Simulation summary

1. tetragonal Hf$_{3}$WO$_{8}$ in P$\bar{4}$m2: DFT-PBEsol formation energy -2.99 eV per atom
2. rhombohedral ScInO$_{3}$ in R32, biaxially strained by +2% in the (0001) plane: MS2 m$_{e}$* 0.34 m₀
3. α-quartz germanium oxide in P3$_{2}$21: PET-OMAD-S (machine-learned potential) V/N 13.6 Å³ per atom; vs experimental value: volume = 13.54 Å³/atom (298 K, diffraction)
4. orthorhombic Fe$_{2}$Co$_{3}$Au$_{3}$ in Pmmm, under 8 GPa pressure: PW91 N(E) within ~0.2 eV of E$_{F}$ 0.786 states/eV per atom, spin polarisation of the electronic states near the Fermi level -64.05 %, maximum local spin moment 2.962 μ_B
5. trigonal InGa$_{2}$SbAs$_{2}$ in P3m1: PET-OMAD-S (machine-learned potential) formation energy -0.19 eV per atom
6. InGa2AlO6 in Cm: LAK calculated E$_{g}$^dir 3.463 eV
7. cubic RhFeCoSi in F$\bar{4}$3m: MACE-MPA-0 (machine-learned potential) bulk modulus 230 GPa
8. monoclinic RbAlVO$_{4}$ in Cm: PBE+U magnetic moment 0.00 μ_B/atom
9. orthorhombic Nb$_{4}$AsP$_{3}$ in Fdd2: DFT-PBEsol formation energy -1.01 eV per atom
10. In4Ga4SSe7 in P3m1, +1.5% biaxial strain in the (0001) plane: PBE+D3(BJ) V/N 27.0 Å³ per atom
11. Hf2VCN2 in Imm2, -4.5% biaxial strain in the (010) plane: rSCAN (remark: not the ground state; doubtful) N(E) within ~0.2 eV of E$_{F}$ 0.454 states/eV per atom
12. fluorite-type CoSi2 in Fm-3m: DFT (LDA) V/N 12.3 Å³ per atom; vs experimental value: volume = 12.87 Å³/atom (diffraction)
13. CuVOF4 in P21/c: PBE+U formation energy -2.39 eV per atom
14. tetragonal Fe$_{6}$PtAu in P4/mmm, +0.75% [110] uniaxial strain: DFT-PBEsol N(E) within ~0.2 eV of E$_{F}$ 1.000 states/eV per atom, spin polarisation of the electronic states near the Fermi level -60.58 %, maximum local spin moment 2.661 μ_B, strain energy per atom 0.387 meV/atom, uniaxial stress (+ tensile, − compressive) 1.280 GPa
15. monoclinic Sc$_{4}$InAl$_{2}$GaN$_{8}$ in P2/m, uniaxial [010] strain of +2%, laterally clamped: DFT-PBEsol average nearest-neighbor distance 2.150 Å, shortest center-to-vertex distance in the N coordination polyhedron 2.097 Å, longest N bond length in the first coordination shell 2.326 Å
16. orthorhombic W$_{2}$MoN$_{3}$ in Amm2, biaxially strained by +1% in the (001) plane: DFT-r2SCAN longest Mo bond length in the first coordination shell 2.229 Å, strain component in the direction normal to (001) -0.672 %